Simulation summary

r2SCAN+rVV10 gives Mn2GeSe5 (space group P-3) a min(E_non-FM) − E_FM of 12 meV per magnetic atom.
r2SCAN meta-GGA gives Ti2Li3KF12 (space group P312) a crystallographic density D_x of 1.10 g/cc, an energy above the convex hull of competing phases of 135 meV atom⁻¹ and an E_coh of 4.80 eV/atom.
r2SCAN+rVV10 gives Cu2ReCl6 (space group P-3) a shear elastic modulus of 9 GPa and a tensile modulus of 24 GPa.
r2SCAN+rVV10 gives RuAg3Cl6 (space group P2_1/c) a crystallographic density D_x of 5.09 g/cc, an energy above the convex hull of competing phases of 11 meV atom⁻¹ and an E_coh of 3.13 eV/atom.
r2SCAN meta-GGA gives ZrY3O6 (space group R-3) a net magnetic moment μ of 0.0 Bohr magnetons per atom.
r2SCAN+rVV10 gives a SbBr(10-1) slab (space group P2_1/m) a specific surface energy of 0.1 J/m2.
Experiment gives BP (F-43m) a volume of 11.68 Å³/atom (diffraction). r2SCAN meta-GGA predicts that cubic BP has a mean atomic volume of 12 Å3/atom.
r2SCAN meta-GGA gives Ho8Ir24B5 (space group Pm-3m) a shear elastic modulus of 130.2 GPa and a tensile modulus of 332 GPa.
r2SCAN+rVV10 predicts that the (110) surface of Cr3Mn2 (space group I4/mmm) has a WF of 4.8 eV.
Experimentally, HfN (Fm-3m) has a work function of 3.7 eV. r2SCAN meta-GGA predicts that the (10-11) surface of HfN (space group P63/mmc) has a WF of 3.1 eV.
r2SCAN meta-GGA predicts that CsAs2Cl7 (space group Pnma) has a crystallographic density D_x of 2.75 g/cc, an energy above the convex hull of competing phases of 38 meV atom⁻¹ and an E_coh of 2.68 eV/atom.
r2SCAN meta-GGA predicts that Rh9Zr2Sc5Y4B16 (space group P6/mmm) has a net magnetic moment μ of 0.0 Bohr magnetons per atom.